Compound, Symmetry, System, Theory, Remark, Volume [Å³ per atom], lab value
ordered LiBr0.5Cl0.5, Imma, -, GGA-PBEsol, -, 18.0, -
WReS4, P-6m2, -, rev-vdW-DF2, -, 17.8, -
InB5N6, P3m1, -, SevenNet-l3i5 (machine-learned potential), -, 7.4, -
BaSiO2S, P4/mmm, -, GGA-PBE, -, 14.8, -
PbSiGe2, Pmm2, -, LAK, -, 27.8, -
NiFe, Pm-3m, -, DFT-LDA, -, 10.7, NiFe (P4/mmm): volume = 11.49 Å³/atom (diffraction)
WAl2, Fm-3m, -, r²SCAN, -, 18.7, -
PbSe, Cmcm, at 3 GPa, GFN1-xTB (tight binding), doubtful: it relaxed to a cell whose proportions differ from the given one's by over 8%, 24.7, PbSe (Fm-3m) at ambient pressure: volume = 28.71 Å³/atom (diffraction)
CuAu-ordered GaAlN2, P-4m2, -, AM05, -, 11.0, -
La3Ir2, R-3, -, r²SCAN, -, 26.8, -
NbTa2C3, P-3m1, -, MACE-MPA-0 (machine-learned potential), -, 11.3, -
HfW3Mo2N6, P-3m1, biaxially strained by +2% in the (0001) plane, MACE-MPA-0 (machine-learned potential), -, 10.6, -
bcc In, -, -, GGA-PBE, -, 27.3, In (I4/mmm): volume = 25.49 Å³/atom (diffraction)
W2Cr, P-3m1, -, GGA-PBE, -, 15.1, -
rock-salt RbI, -, -, PW91, -, 52.2, volume = 49.47 Å³/atom (diffraction)
ZrRuSi2, Pmc21, -, PW91, -, 16.1, -
ordered InTe0.125Se0.125S0.75, Cm, biaxially strained by -0.5% in the (010) plane, GGA-PBE, -, 27.6, -
MgPb, Pmma, "ε_[010] = -1%, uniaxial", PET-OMat-S (machine-learned potential), -, 26.4, -
anatase-type ZrO2, -, biaxially strained by -1.5% in the (001) plane, GGA-PBE, -, 14.3, unstrained ZrO2 (P21/c): volume = 11.70 Å³/atom (diffraction)
Li2HCl, R-3m, "ε_[1-100] = +1%, uniaxial", rev-vdW-DF2, -, 13.2, -
PdP2, C2/c, -, PET-OMat-S (machine-learned potential), -, 17.1, -
ordered Si0.5Ge0.5O2, F-43m, -, r²SCAN, doubtful: two programs disagree under PBEsol, 18.8, -
Ba2ZrSnO6, Fm-3m, -, RPBE, -, 15.4, -
Mg3ZnO4, P3m1, +3% biaxial strain in the (11-20) plane, rigid-ion Morse (force field), -, 12.3, -